| Crystal | Symmetry | Case | Theory | Remark | Theoretical direct band gap [eV] | measured |
|---|---|---|---|---|---|---|
| ordered Ge0.75Si0.25O2 | R-3 | +2.4% biaxial strain in the (0001) plane, other dimensions held | PBE+D3 | - | 1.093 | - |
| ordered KAuI1.5Cl1.5 | Fmm2 | - | hybrid DFT (HSE06) | - | 0.891 | - |
| Hf3SnO8 | Amm2 | - | HSE06@PBE | - | 4.745 | - |
| C | Fd-3m | - | GW (G₀W₀@PBE) | - | 7.376 | smallest direct gap 7.4 eV (diamond, single crystal, 300 K, type IIa, optical) |
| pyrite-type RuSe2 | - | - | DFT (PBEsol) | - | 0.529 | - |
| Y2TaAsO8 | Cm | on the lattice of Y2TaPO8 | HSEsol | - | 5.096 | - |
| LuF3 | P-3m1 | at 8 GPa | GW (G₀W₀@PBE) | doubtful | 7.405 | - |
| ordered InP0.4As0.6 | Imm2 | -0.75% biaxial strain in the (010) plane | hybrid DFT (HSE06) | - | 0.730 | InP0.4As0.6 (alloy, F-43m): band gap 0.79 eV (film, 77 K, photoluminescence) |
| ordered WS1.25Se0.75 | Pm | Pm order with 45% unlike pairs | r²SCAN+rVV10 | - | 1.377 | - |
| 2H delafossite CuInO2 | - | -1% biaxial strain in the (0001) plane | r²SCAN+rVV10 | - | 1.203 | - |
| SnGe2SiO8 | C2/m | -3% biaxial strain in the (001) plane | DFT (PBEsol) | - | 2.820 | - |
| YSc2InN4 | P4/mmm | - | r²SCAN0 | - | 2.396 | - |